Simulation summary

C6Cl2N2S4 in P2_1/c, #14 | rVV10 | electron effective mass m*: 1.41 m0
wurtzite AlN in P63mc, +3.38% shear strain between [11-20] and [1-100] | GLLB-SC | electron effective mass m*: 0.32 m0
Pt3ZnSb2 in Cmcm, #63, on the lattice of Pt3BiSb2 | DFT (r2SCAN) | computed Eg: 0.00 eV
Zn3S2Te in P6_3mc, #186 | AM05 | E_form: -0.51 eV/atom
Ni7Sn in P-6m2 | PBEsol+DMFT | maximum PM-phase persistent d-shell moment: 0.339 Bohr magnetons | highest instantaneous on-site magnetic moment of the d electrons: 1.046 Bohr magnetons | quasiparticle mass enhancement 1/Z: 2.092
SrZnF4 in Cmcm | SOGGA | electron effective mass m*: 0.51 m0
Ga4GeSb2Se in I-42m, #121 | DFT (r2SCAN) | elastic stiffness c13: 38.43 GPa | elastic stiffness c33: 88.66 GPa | elastic stiffness c44: 42.84 GPa | Poisson's ratio (Voigt–Reuss–Hill average): 0.242 | longitudinal wave velocity of the polycrystalline aggregate: 4.361 km s⁻¹ | transverse elastic wave velocity in the polycrystal: 2.544 km s⁻¹
Hf2TaVCr8 in P-4m2, #115 | DFT-PBEsol | wavenumber of the lowest-lying optical phonon at the Brillouin zone centre (negative if imaginary): 117.2 cm⁻¹
Ir7Sn in Fm-3m, #225 | DFT-PBEsol | longitudinal wave velocity of the polycrystalline aggregate: 5.362 km s⁻¹ | transverse elastic wave velocity in the polycrystal: 3.047 km s⁻¹ | Debye temperature (elastic): 412.3 K
NiTeO in P4/nmm | DFT-PBEsol | atomic volume: 17.5 Å^3/atom
Fe3GaSn2 in P6/mmm, #191 | DFT-PBEsol (remark: not the ground state) | atomic volume: 16.3 Å^3/atom
C2Cl16Si6 in P-1, at 1.5 GPa | HSE06+D3(BJ) | wavenumber of the lowest-lying optical phonon at the Brillouin zone centre (negative if imaginary): 34.62 cm⁻¹
H8TiN2F6 in P-3m1, #164, at 3 GPa | DD-r2SCANH | computed direct band gap: 10.19 eV | median optical transition energy: 18.70 eV
Au2GaSe3 in Cc, #9 | DFT-PBEsol | DOS near EF (about ±0.4 eV): 0.403 states/eV per atom
AlGeTaO6 in P4_2nm, #102, +3% uniaxial strain along [001] | hybrid DFT (HSE06) | atomic volume: 10.1 Å^3/atom
WPtS4 in P2/m, #10 | r2SCAN+rVV10 | E_form: -0.45 eV/atom
3R-ScAgO2 | B3PW91 | atomic volume: 14.0 Å^3/atom
In4AlN4Sb in Imm2 | GAM | atomic volume: 19.7 Å^3/atom
Ba5Mg in P4/mmm | PET-OMat-S (machine-learned potential) | E_form: -0.01 eV/atom
Ca2MgS3 in P-3m1, #164 | WC | E_form: -2.13 eV/atom
C10H10Br4N2Pt in C2/m | HSE06+D3 | computed Eg: 1.76 eV
PdCd in Pm-3m, #221, on the lattice of PdIn | hybrid DFT (HSE06) | computed Eg: 0.00 eV
FeRu2 in I4/mmm, #139 | DFT (r2SCAN) | computed Eg: 0.00 eV
Cs2SiF6 (cesium fluorosilicate) in Fm-3m, #225, +1% biaxial strain in the (111) plane | DFT-PBEsol | atomic volume: 19.5 Å^3/atom [measured: unstrained Cs2SiF6 (Fm-3m): volume 19.52 Å³/atom (diffraction)]